Calculations on Au5Ca (#191) with r2SCAN meta-GGA yield an average volume per atom of 20.6 Å³ per atom.
Calculations on MgLi2K4SiAs4 (#121) with r²SCAN+rVV10 yield an average volume per atom of 24.1 Å³ per atom.
With r2SCAN meta-GGA, we obtain for Co2Ir3 (C2/m) an average volume per atom of 13.0 Å³ per atom.
Calculations on Bi6Te2S (P-3m1) with r²SCAN+D4 yield an average volume per atom of 33.7 Å³ per atom.
With r2SCAN meta-GGA, we obtain for CaMg2PN (Imma) an average volume per atom of 16.7 Å³ per atom.
Calculations on WTaSe4 (#164) with rVV10 yield an average volume per atom of 22.1 Å³ per atom.
Calculations on NiAs-type nickel bismuthide with r2SCAN meta-GGA yield an average volume per atom of 19.2 Å³ per atom.
Calculations on MgWO4·H2O (#2) with r2SCAN meta-GGA yield an average volume per atom of 11.1 Å³ per atom.
With r2SCAN meta-GGA, we obtain for Nb14InLi13O28 (#146) an average volume per atom of 10.1 Å³ per atom.
Calculations on MoBeN2 (#160) with r2SCAN meta-GGA yield an average volume per atom of 8.8 Å³ per atom.
Calculations on Ga2TiO5 (P21/c) with HSE06 hybrid DFT yield an average volume per atom of 11.0 Å³ per atom.
Calculations on Hf2Sr5N6 (#12) with r2SCAN meta-GGA yield an average volume per atom of 19.8 Å³ per atom.
Calculations on PtBiTe (#164) with r2SCAN meta-GGA yield an average volume per atom of 26.8 Å³ per atom.
Calculations on AlIn2TlS4 (#15) with HSE06 hybrid DFT yield an average volume per atom of 27.9 Å³ per atom.
Calculations on AsP3S6 (P21/m) with HSE06+D3 yield an average volume per atom of 24.2 Å³ per atom.
With r²SCAN+rVV10, we obtain for AlCdMgLiTe4 (#82) an average volume per atom of 31.6 Å³ per atom.
Calculations on BiRhTeO6 (P-31c) with r2SCAN meta-GGA yield an average volume per atom of 13.1 Å³ per atom.
With r²SCAN+rVV10, we obtain for Sn2CaCl6 (#136) an average volume per atom of 30.2 Å³ per atom.
Calculations on Sc4LaSr2Sb4S3 (#139) with r2SCAN meta-GGA yield an average volume per atom of 26.0 Å³ per atom.
Calculations on FeBiO4 (#109) with r²SCAN+U yield an average volume per atom of 12.1 Å³ per atom.
Calculations on Pd6Cs2B3 (#147) with r2SCAN meta-GGA yield an average volume per atom of 29.6 Å³ per atom.
Calculations on NiIrGa2 (P21) with r²SCAN+rVV10 yield an average volume per atom of 13.3 Å³ per atom.
With r²SCAN+rVV10, we obtain for MgHg4TeSe4 (I-4) an average volume per atom of 29.4 Å³ per atom.
With r2SCAN meta-GGA, we obtain for Ni2Sb (R-3m) an average volume per atom of 14.7 Å³ per atom.
With r2SCAN meta-GGA, we obtain for Ir3Se6Br2 (R-3) an average volume per atom of 20.8 Å³ per atom.
With r2SCAN meta-GGA, we obtain for Sn6Co4Tm (#121) an average volume per atom of 18.6 Å³ per atom.
Calculations on Be2SiO4 (beryllium silicate) (#122) with r2SCAN meta-GGA yield an average volume per atom of 8.1 Å³ per atom. When Be2SiO4 (R-3) is measured, the volume is 8.82 Å³/atom (diffraction).
Calculations on Zr2GeAsS4 (#164) with HSE06 hybrid DFT yield an average volume per atom of 26.0 Å³ per atom.
With r²SCAN+rVV10, we obtain for PdSe (palladium(II) selenide) (#84) an average volume per atom of 19.8 Å³ per atom. In the lab, PdSe (P42/mbc) shows a volume of 19.50 Å³/atom (153 K, diffraction).
Calculations on YAl2Si2 (P-3m1) with r2SCAN meta-GGA yield an average volume per atom of 20.0 Å³ per atom. Measurements on it find a volume of 20.06 Å³/atom (diffraction).
With HSE06 hybrid DFT, we obtain for InAgGe2O6 (#15) an average volume per atom of 13.0 Å³ per atom.
Calculations on AgGeH2SI3 (#9) with HSE06 hybrid DFT yield an average volume per atom of 32.2 Å³ per atom.